{"formula": "HfGeO4", "sg": "I-4m2, tetragonal", "xc": "DFT-PBEsol", "hole mass (harmonic mean over directions) [m_e]": 3.714}
{"formula": "scheelite-type CaMoO4", "sg": "I41/a", "case": "+0.8% biaxial strain in the (100) plane", "xc": "DFT-PBEsol", "electron effective mass [electron masses]": 2.62}
{"formula": "C10H8I2N2Pt", "sg": "C2/c, monoclinic", "case": "at 2 gigapascals", "xc": "r2SCAN+D3(BJ)", "volume [Å³ per atom]": 11.5, "expt.": "C10H8I2N2Pt (C2/c) at ambient pressure: volume 13.24 Å³/atom (295 K, diffraction)"}
{"formula": "Sr3PtIn3Sn2", "sg": "P-62m", "case": "+1% uniaxial strain along [0001], other dimensions held", "xc": "DFT (r2SCAN)", "density of states within about 0.2 eV of the Fermi level [states/eV per atom]": 0.374}
{"formula": "In4SnC2S", "sg": "P-6m2", "xc": "DFT (r2SCAN)", "density of states within about 0.2 eV of the Fermi level [states/eV per atom]": 0.168}
{"formula": "Ta2Si", "sg": "I4/mcm, tetragonal", "case": "uniaxial [100] strain of -0.8%", "xc": "OFR2", "density of states within about 0.2 eV of the Fermi level [states/eV per atom]": 0.544}
{"formula": "ordered CdSe0.25Te0.25S0.5", "sg": "Amm2, orthorhombic", "case": "biaxial ε∥ = +0.8%, (100) plane", "xc": "PET-OMat-S+D3(BJ) (machine-learned potential)", "volume [Å³ per atom]": 28.5}
{"formula": "BiCuBaS3", "sg": "P21/m, monoclinic", "case": "uniaxial [010] strain of +1.5%", "xc": "MACE-MPA-0 (machine-learned potential)", "volume [Å³ per atom]": 26.2}